(101)-oriented Al₂Rh₃Fe surface (space group P4/mmm, no. 123), 5.6 Å slab
functional: DFT-PBEsol
N(E) within ~0.2 eV of EF: 0.604 states/eV per atom
near-EF spin polarization: -25.62 %
largest single-site spin moment (m_max): 3.209 μ_B

GaFeU (space group P-62m, no. 189)
functional: PBEsol+SOC
net spin moment: 0.1 μB/atom

PtNbB (space group Cmcm, no. 63)
functional: DFT (r2SCAN)
cell parameter a: 3.452 Å
b lattice parameter: 13.99 Å
lattice parameter c: 3.148 Å

MnFeB2 (space group Amm2), (010) surface, 8.7 Å film
functional: HISS
remark: doubtful: it includes the strain energy of another functional's geometry
surface energy σ: 2.8 J/m^2

VWS₃Te (space group P3m1, no. 156), As_S (site 5 of 6), 1-in-18 replacement
functional: r2SCAN+D3(BJ)
cell parameter a: 3.285 Å
lattice parameter c: 25.12 Å
average nearest-neighbor distance at the 3-coordinate dopant site: 2.425 Å
volumetric strain based on volume per atom: 0.870 %

ZrMnS₃ (space group P2₁/m, no. 11)
functional: HSE03
largest single-site spin moment (m_max): 4.396 μ_B

Au3In2Bi2 (space group C2/m)
functional: hybrid DFT (HSE06)
remark: doubtful: it includes the strain energy of another functional's geometry
ΔEf: 0.0 eV atom⁻¹

MnRhCl6 (space group C2)
functional: r2SCAN+rVV10
cell parameter a: 6.058 Å
b lattice parameter: 10.23 Å
lattice parameter c: 6.090 Å
density ρ: 3.469 g cm⁻³
mean nearest-neighbour distance: 2.323 Å
β angle of the conventional unit cell: 110.0 °

BiLuBa₂O₆ (space group C2/m, no. 12), v_O (q = 0) (4-fold site), 30 atoms/cell
functional: hybrid DFT (HSE06)
remark: doubtful: the cell, or its vacuum, may be too small for this result
computed widest band gap in the vicinity of the Fermi level: 2.052 eV
computed electronic gap between occupied and empty levels: 2.052 eV

(11-20)-oriented Cu₄NiCo surface (space group R-3m, no. 166), 3.8 Å slab
functional: SevenNet-l3i5 (machine-learned potential)
surface energy σ: 1.1 J/m^2

BaIr2B2 (space group I4/mmm), (101) surface, 11.1 Å film
functional: DFT-PBEsol
surface energy σ: 1.7 J/m^2

YFeF6 (space group Fm-3m)
functional: HISS
largest single-site spin moment (m_max): 4.349 μ_B

laurite (RuS₂)
functional: MACE-MPA-0 (machine-learned potential)
mean atomic volume: 15 A^3/atom
measured: volume = 14.72 Å³/atom (diffraction)

(110)-oriented Ni₅Pt₃ surface (space group P4/mmm, no. 123), 9.4 Å slab
functional: hybrid DFT (HSE06)
computed E_gap: 0.0 eV

(100)-oriented KH₂N surface (space group P2₁2₁2, no. 18), 9.2 Å slab
functional: DFT-PBEsol
ionization potential (IP): 3.4 eV

Bi₄Se₃SCl₄ (space group Pm, no. 6)
functional: vdW-DF-C09
harmonic mean of the directional hole effective masses: 1.725 m₀

Nb₃Ta₄N₇ (space group P-6m2, no. 187)
functional: MACE-MPA-0 (machine-learned potential)
K0: 402 GPa

SnPtBaGe₂ (space group I4mm, no. 107), Ge_Pt (q = 0), 25 atoms/cell
functional: TM
N(E) within ~0.4 eV of EF: 0.336 states/eV per atom

AlTaTiN (space group P-6m2, no. 187), Ti_Ta (q = 0), 32-site supercell, all Δμ = 0 relative to the elemental phases
functional: r2SCAN+SOC
defect formation energy: -1.2 eV

Pd₂YMg (space group P4/mmm, no. 123), Ag_Mg, 1-in-8 replacement
functional: r2SCAN+SOC
remark: doubtful: it includes the strain energy of another functional's geometry
substitution energy E_sub: 0.7 eV

GaGe2Sb (space group I-42d), neutral Sb-on-Ga antisite, 32-atom cell
functional: DFT (r2SCAN)
average nearest-neighbor outward relaxation at the defect site: 0.205 Å
largest host-atom relaxation distance: 0.205 Å

(11-20)-oriented PuCaO₄ surface (space group R-3m, no. 166), 7.7 Å slab
functional: DFT-PBEsol
surface energy σ: 0.9 J/m^2

ilmenite TiNiO₃, W_Ti, 1-in-8 replacement
functional: PBEsol+U
remark: not the ground state; doubtful
net spin magnetic moment per cell: 14 μ_B
largest single-site spin moment (m_max): 1.742 μ_B

AlCuCo (space group F-43m, no. 216), Cd_Cu, 1-in-16 replacement
functional: PBEsol+DMFT
largest paramagnetic-state d-shell local moment at long times: 0.718 μ_B
maximum instantaneous local moment of a d shell: 1.565 μ_B

Sr5Al6 (space group P-6m2), Hf substituting for Sr (14-fold site), 1 in 20
functional: DFT (LDA)
remark: doubtful: it includes the strain energy of another functional's geometry
substitution energy E_sub: 0.7 eV

V₃ZrC₄ (space group R-3m, no. 166)
functional: r2SCAN+SOC
computed E_gap: 0.0 eV

Ba3Ag2Sn2, (001) film, about 8 Å thick (on the ordered crystal's own axes), with Pb for the outermost Sn
functional: DFT (r2SCAN)
work function φ: 2.7 eV

AlFe₂Mn (space group I4/mmm, no. 139), Zn_Al, 1-in-8 replacement
functional: DFT-PBEsol
substitution energy E_sub: 1.5 eV

(001)-oriented BiRuPb₂O₆ surface (space group P2₁/c, no. 14), 16.6 Å slab
functional: hybrid DFT (HSE06)
remark: not the ground state
net spin moment: 0.3 μB/atom

LaPd2SbP (space group P4/nmm), (100) surface, 8.9 Å film
functional: DFT (r2SCAN)
computed E_gap: 0.0 eV

(11-20)-oriented ScSe surface (space group P6₃/mmc, no. 194), 7.5 Å slab
functional: DFT-PBEsol
N(E) within ~0.4 eV of EF: 0.835 states/eV per atom

Zr₄HF₃ (space group I-42m, no. 121)
functional: DFT (LDA)
remark: doubtful: it includes the strain energy of another functional's geometry
ΔEf: -1.8 eV atom⁻¹